PBEsol+D3 gives 4H-SnS2 (P63mc) (+2% uniaxial strain along [11-20], other dimensions held) a theoretical smallest direct gap of 1.565 eV. In experiments on unstrained SnS2 (CdI2 type, P-3m1), the smallest direct gap is 2.88 eV (single crystal, forbidden direct transitions, optical absorption).
hybrid DFT (HSE06) gives orthorhombic indium monosulfide (Pnnm) a theoretical smallest direct gap of 2.343 eV and a hole effective mass (harmonic mean over directions) of 0.345 m_e. Experimentally, it has a smallest direct gap of 2.58 eV (orthorhombic, single crystal, 10 K, optical absorption).
HSE06+D3 predicts that germyl chloride (GeH3Cl) (Cmc21) has a theoretical smallest direct gap of 6.278 eV.
DSH predicts that AlS2 (P-1) (using the GaS2 cell parameters) has a theoretical smallest direct gap of 3.323 eV.
evGW0@r2SCAN predicts that Pb3ZnTaNbO9 (P3m1) has a theoretical smallest direct gap of 4.289 eV.
hybrid DFT (HSE06) gives HfZrPt2AlBi (I-4) (+1% strain applied along the [001] axis) a theoretical smallest direct gap of 1.220 eV.
hybrid DFT (HSE06) gives Ag2SiS3 (Cc) (using the Ag2GeS3 cell parameters) a theoretical smallest direct gap of 2.345 eV.
hybrid DFT (HSE06) gives Lu2NbVO8 (C2) (at 1.5 GPa) a theoretical smallest direct gap of 4.156 eV and a median photon energy hν for optical transitions of 8.925 eV.
GW (G0W0@PBEsol) predicts that α-tin monoselenide has a theoretical smallest direct gap of 0.929 eV. When it is measured, the smallest direct gap is 1.2 eV (orthorhombic, 300 K).
hybrid DFT (HSE06) gives Hg2Pb3SSe4 (R3m) a theoretical smallest direct gap of 1.089 eV.
PBE0-1/3 predicts that Ti2RuNiBi2 (I-42d) ((001) in-plane biaxial strain of +1.6%) has a theoretical smallest direct gap of 1.750 eV.
GW (G0W0@PBE) predicts that Al5InP2As4 (P3m1) (+2% uniaxial strain along [1-100]) has a theoretical smallest direct gap of 1.905 eV.
DFT (PBEsol) gives Ir2SbAsS2 (P21) (+6.75% shear deformation between [100] and [010]) a theoretical smallest direct gap of 1.422 eV.
DFT (PBEsol) gives Cs3SbO4 (Imm2) (on the lattice of Cs3BiO4) a theoretical smallest direct gap of 2.708 eV.
hybrid DFT (HSE06) predicts that Sr2CuGaO3S (P4/nmm) (+1.8% shear strain between [001] and [110]) has a theoretical smallest direct gap of 2.040 eV, a hole effective mass (harmonic mean over directions) of 0.982 m_e, an E_strained − E_unstrained of 0.902 meV per atom and a shear stress τ of 1.084 GPa. As measured, unstrained Sr2CuGaO3S (P4/nmm) has a band gap of 2.43 eV (powder, diffuse reflectance).
HSE12s gives wurtzite ZnTe (P63mc) (-1% uniaxial strain along [11-20]) a theoretical smallest direct gap of 2.292 eV and a hole effective mass (harmonic mean over directions) of 0.333 m_e. Measurements on ZnTe (P63mc) find a band gap of 2.3 eV (nanostructure, micro-photoluminescence of single nanowires at room temperature). Measurements on unstrained ZnTe (zincblende, F-43m) find a hole mass of 0.65 m_e.